Task: estimate the HSE06 result for Zn3PtCa(110) (space group #63) (10.3 Å slab) (remark: doubtful: it includes the strain energy of another functional's geometry).
Answer: E_surf 0.95 J m⁻²

Q: What does PBEsol give for a S dopant on a P site in IrZrP (space group #62) (1/8 substitution)?
A: The ΔE_sub is 1.30 eV.

Q: What does MS-PBEl give for a Ge dopant on an In site (site 2 of 3) in Ga5In3N8 (space group #8) (1/6 substitution) (remark: doubtful: it includes the strain energy of another functional's geometry)?
A: The ΔE_sub is 0.14 eV.

Q: What does r²SCAN give for MgSc3Ni8 (space group Cm)?
A: The mean density of states in a window of roughly ±0.4 eV centred on EF is 0.803 states/eV per atom.

Q: What does PBEsol give for a neutral S-on-Ir antisite in CuIrGeS4 (space group Imma) (28-atom cell, from the pure elements)?
A: The formation enthalpy is 3.39 eV.

Task: estimate the optPBE-vdW result for Fe substituting for Ru in BaRu4Sb12 (space group Im-3) (1 in 8) (remark: doubtful: it includes the strain energy of another functional's geometry).
Answer: ΔE_sub 0.56 eV

Q: What does OFR2 give for AgIrMoW (space group #51)?
A: The mean density of states in a window of roughly ±0.2 eV centred on EF is 0.583 states/eV per atom.

Task: estimate the r²SCAN result for a Ge dopant on a Ga site in Ga2Ru3La5 (space group #199) (1/8 substitution).
Answer: length of lattice vector a 9.902 angstrom, mean distance between the dopant and its 3 nearest neighbours 2.622 angstrom and relative change in volume per atom -0.006 %

Q: What does PET-OMat-S (machine-learned potential) give for Bi2ZnBa2 (space group #36)?
A: The atomic volume is 39.6 Å^3/atom.
Experiment gives Bi2ZnBa2 (Ibam) a volume of 36.96 Å³/atom (200 K, diffraction).

Q: What does rVV10 give for a neutral S vacancy (site 1 of 4) in Hf4TiS4Se6 (space group P3m1) (45-atom cell)?
A: The mean density of states in a window of roughly ±0.4 eV centred on EF is 0.336 states/eV per atom.

Q: What does r²SCAN+rVV10 give for a neutral vacant S site (site 3 of 10) in Sn2ZrHf2S10 (space group #8) (30-atom simulation cell)?
A: The calculated largest spacing between adjacent energy levels near the Fermi level is 0.551 eV and the calculated E_gap (HOMO-LUMO) is 0.000 eV.

Task: estimate the r²SCAN+SOC result for RuNb4(100) (space group #12) (12.9 Å slab).
Answer: mean density of states in a window of roughly ±0.2 eV centred on EF 0.898 states/eV per atom

Task: estimate the MACE-MPA-0 (machine-learned potential) result for a neutral vacant Se site (next to 2 Bi, 2 Se and 3 Sr) in BiAuSrSe3 (space group #11) (24-atom cell, μi = μi(pure element)).
Answer: formation enthalpy 1.65 eV

Task: estimate the MS-PBEl result for AlHf8(001) (space group #139) (8.5 Å slab).
Answer: mean density of states in a window of roughly ±0.2 eV centred on EF 1.188 states/eV per atom

Q: What does PET-OMat-S (machine-learned potential) give for WCoCaBaO6 (space group #216)?
A: The maximum zone-centre phonon frequency ω_max of the modelled cell is 797.8 cm-1.

Q: What does WC give for a neutral Pd vacancy in 1T-PdSe2 (space group P-3m1) (27-atom cell)?
A: The mean density of states in a window of roughly ±0.4 eV centred on EF is 0.471 states/eV per atom.

Task: estimate the HSE12 result for Ag2La5Sb (space group #140).
Answer: mean density of states in a window of roughly ±0.4 eV centred on EF 0.834 states/eV per atom

Q: What does PET-MAD-S 1.6 (machine-learned potential) give for a neutral vacant Rh site (site 3 of 3) in Rh5Sr8 (space group #221) (26-site supercell, μ_Sr at the Sr-rich limit)?
A: The formation enthalpy is 0.17 eV.

Task: estimate the rev-vdW-DF2 result for a neutral vacant C site (site 2 of 2) in VNb2Ta3C6 (space group #12) (36-atom cell, μi = μi(pure element)) (remark: doubtful: it includes the strain energy of another functional's geometry).
Answer: formation enthalpy 0.60 eV

Q: What does HSE03 give for WNb2(001) (space group #139) (9.7 Å slab)?
A: The E_vac − EF is 3.88 eV.

Task: estimate the PBEsol result for FeSrBa2O6 (space group #87).
Answer: mean density of states in a window of roughly ±0.4 eV centred on EF 0.532 states/eV per atom, spin polarisation in the vicinity of the Fermi level -47.80 % and maximum site-projected spin moment 2.236 Bohr magnetons

Q: What does PET-OMAD-S (machine-learned potential) give for PbSr3Te4(110) (space group #123) (6.6 Å slab)?
A: The E_surf is 0.25 J m⁻².

Q: What does GAM give for the neutral S self-interstitial in Hg2Cd2MgS5 (space group #44) (30-atom cell, μi = μi(pure element)) (remark: doubtful: it includes the strain energy of another functional's geometry)?
A: The formation enthalpy is 1.92 eV.

Q: What does SOGGA11 give for neutral antisite Al on the Cu sublattice in AlCuTi (space group #187) (36-atom simulation cell)?
A: The mean density of states in a window of roughly ±0.4 eV centred on EF is 0.722 states/eV per atom.